{"formula": "Hf2AgCd", "sg": "P4mm", "case": "+3% biaxial strain in the (001) plane", "xc": "GGA-PBE", "average electron speed at the Fermi level [10⁵ m/s]": 5.241, "total energy per atom referenced to zero strain [meV per atom]": 9.021, "mean in-plane stress (negative in compression) [GPa]": 2.576}
{"formula": "Sb2S3", "sg": "C2/m", "case": "+3% biaxial strain in the (001) plane", "xc": "r2SCAN+D3(BJ)", "remark": "doubtful", "average ε∞": 9.447, "directionally averaged long-wavelength refractive index": 3.074, "expt.": "unstrained Sb2S3 (amorphous): refractive index 3.148 (at 633 nm, ellipsometry); unstrained Sb2S3 (phase not stated): electronic permittivity 9.5 (single crystal, along c, 90 K, far-infrared reflectivity)"}
{"formula": "cubic BaZrO3", "sg": "Pm-3m", "case": "started as Pm-3m", "xc": "GW (G₀W₀@PBE)", "calculated energy gap [eV]": 4.51, "expt.": "band gap 4.74 eV (cubic perovskite, UV-visible transmittance)"}
{"formula": "ordered W0.5Mo0.5S2", "case": "isolated sheet, on the lattice of WMoSe4", "xc": "PBE0@PBE", "calculated energy gap [eV]": 2.19}
{"formula": "ordered Ge0.5Si0.5P", "sg": "P3m1", "xc": "LDA", "mean atomic volume [A^3/atom]": 22.4}
{"formula": "EuGd2S4", "sg": "I-42d", "xc": "PBE+U", "highest spin magnetic moment among all atomic sites [Bohr magnetons]": 6.870}
{"formula": "HfZr3O8", "sg": "Pmmm", "xc": "GGA-PBE", "calculated energy gap [eV]": 3.55}
{"formula": "In2SSe2", "sg": "P3m1", "xc": "MACE-MPA-0+D3(BJ) (machine-learned potential)", "ΔHf [eV atom⁻¹]": -0.57}
{"formula": "Bi4S3Te3", "sg": "R3m", "case": "-1% uniaxial strain along [1-100]", "xc": "PBE+D3(BJ)", "calculated smallest direct gap [eV]": 0.303, "expt.": "unstrained Bi2Te1.5S1.5 (alloy, R-3m): band gap 0.2 eV (ARPES at 10-80 K)"}
{"formula": "CW", "sg": "R3m", "case": "-1.2% biaxial strain in the (0001) plane", "xc": "rev-vdW-DF2", "average DOS within approximately ±0.2 eV of the Fermi level [states/eV per atom]": 0.398, "average electron speed at the Fermi level [10⁵ m/s]": 4.519, "total energy per atom referenced to zero strain [meV per atom]": 6.610, "mean in-plane stress (negative in compression) [GPa]": -8.681}
{"formula": "w-BN", "sg": "P63mc", "case": "+1.5% biaxial strain in the (0001) plane, other dimensions held", "xc": "mBJ", "electron effective mass [m_e]": 0.45}
{"formula": "FHgI", "sg": "P-4m2", "xc": "PBE+D3(BJ)", "mean atomic volume [A^3/atom]": 26.7}